Q: What does PET-OMAD-S (machine-learned potential) give for 4H-germanium (P63/mmc, #194) (remark: without LO-TO splitting)?
A: The highest zone-center phonon is 284 cm⁻¹.
Measurements on Ge (Fd-3m) find a highest zone-centre phonon of 300 cm⁻¹ (at room temperature, by Raman spectroscopy, on intrinsic Ge).

Task: estimate the PET-OMat-S (machine-learned potential) result for orthorhombic barium aluminum vanadium oxide (Ba2AlVO6) (Pmm2, #25) (remark: without LO-TO splitting).
Answer: highest zone-center phonon 685 cm⁻¹

Task: estimate the r²SCAN result for hcp lutecium (remark: without LO-TO splitting).
Answer: highest zone-center phonon 127 cm⁻¹

Task: estimate the LDA result for trigonal indium gallium nitride (InGaN2) (P3m1, #156) (remark: without LO-TO splitting).
Answer: highest zone-center phonon 668 cm⁻¹

Q: What does GFN1-xTB (tight binding) give for 2H-gallium monoarsenide (+3.6% axial strain in the [11-20] direction) (remark: without LO-TO splitting)?
A: The highest zone-center phonon is 213 cm⁻¹.
Measurements on GaAs (P63mc) find a highest zone-centre phonon of 267 cm⁻¹ (nanostructure, Raman scattering at room temperature).

Q: What does Stillinger-Weber (force field) give for a sheet of molybdenum(IV) telluride (MoTe2) (+1% equibiaxial in-plane strain) (remark: without LO-TO splitting)?
A: The highest zone-center phonon is 332 cm⁻¹.

Task: estimate the WC result for hexagonal niobium tungsten silicide (NbWSi) (P-62m, #189) (remark: without LO-TO splitting).
Answer: highest zone-center phonon 482 cm⁻¹

Q: What does GGA-PBEsol give for trigonal lanthanum lutetium oxide (LaLuO3) (P3m1, #156) ((0001)-plane biaxial strain: -1%) (remark: without LO-TO splitting)?
A: The highest zone-center phonon is 514 cm⁻¹.

Q: What does PET-MAD-S 1.6 (machine-learned potential) give for SnGe3Si2N8 (Pm) (remark: without LO-TO splitting)?
A: The highest zone-center phonon is 1002 cm⁻¹.

Q: What does LDA give for θ-CuGa2 ((001)-plane biaxial strain: +3%) (remark: without LO-TO splitting)?
A: The highest zone-center phonon is 249 cm⁻¹.

Q: What does Vashishta (force field) give for ZB indium monophosphide (applied [110]–[001] shear of +2.4%) (remark: without LO-TO splitting)?
A: The highest zone-center phonon is 323 cm⁻¹.
As measured, unstrained InP (zincblende, F-43m) has a highest zone-centre phonon of 308.2 cm⁻¹ (4.2 K, quoted from earlier work).

Task: estimate the GGA-PBE result for rhombohedral HfSiC2 (R3m, #160) (at the lattice parameters of TiSiC2) (remark: without LO-TO splitting).
Answer: highest zone-center phonon 891 cm⁻¹

Task: estimate the GGA-PBEsol result for hexagonal intermetallic LaCu2 (P6/mmm, #191) (under 1 GPa pressure) (remark: without LO-TO splitting).
Answer: highest zone-center phonon 214 cm⁻¹

Q: What does AM05 give for MgSiP2 (P3m1) (remark: without LO-TO splitting)?
A: The highest zone-center phonon is 539 cm⁻¹.

Q: What does PET-MAD-S 1.6 (machine-learned potential) give for a sheet of PtSe2 (+1.5% biaxial strain in its plane) (remark: without LO-TO splitting)?
A: The highest zone-center phonon is 223 cm⁻¹.

Task: estimate the PET-OMat-S (machine-learned potential) result for NbSiP (P4/nmm) (remark: without LO-TO splitting).
Answer: highest zone-center phonon 440 cm⁻¹